formula; symmetry; case; method; remark; cell volume per atom [Å3/atom]; measured
CoGa2SSe3; P1; -; PET-OMat-S+D3(BJ) (machine-learned potential); not the ground state; 22.6; -
Ti4CuAl; P4/mmm; (110) in-plane biaxial strain of +0.75%; EAM (force field); -; 16.9; -
CdSbSe2Cl; C2/m; -; MACE-MPA-0 (machine-learned potential); -; 29.0; -
InGaO3 II; -; -; SevenNet-l3i5 (machine-learned potential); -; 12.0; volume = 11.42 Å³/atom (diffraction)
divanadium nitride; P42/mnm; -; PET-MAD-S 1.6 (machine-learned potential); -; 10.5; -
ZrRu6Si5; Cmmm; -; PET-OMat-S (machine-learned potential); -; 13.4; -
LaCdGa; P63/mmc; -; PET-OMat-S (machine-learned potential); -; 25.8; -
Fe2GaC; P-6m2; -; r2SCAN; -; 10.5; -
BaCaSnBiO6; F-43m; -; r2SCAN; -; 15.0; -
Be2Zn3S5; R3m; -; PET-OMAD-S+D3(BJ) (machine-learned potential); -; 16.7; -
MgZrO3; R-3; -; MACE-MPA-0 (machine-learned potential); -; 12.1; -
Fe2PdNi9; P4/mmm; -; PBEsol; -; 10.9; -
SiHBr3; P63; -; MACE-MPA-0+D3(BJ) (machine-learned potential); -; 29.8; -
ordered ZnS0.25Se0.5Te0.25; I-42m; -; PET-MAD-S 1.6 (machine-learned potential); -; 23.2; -
ferroelectric orthorhombic zirconia; -; (010) in-plane biaxial strain of +3%; PBEsol; -; 11.7; unstrained ZrO2 (Pca21): volume = 11.28 Å³/atom (diffraction)
La2YScO6; P-6m2; -2% [0001] uniaxial strain; r2SCAN; -; 19.4; -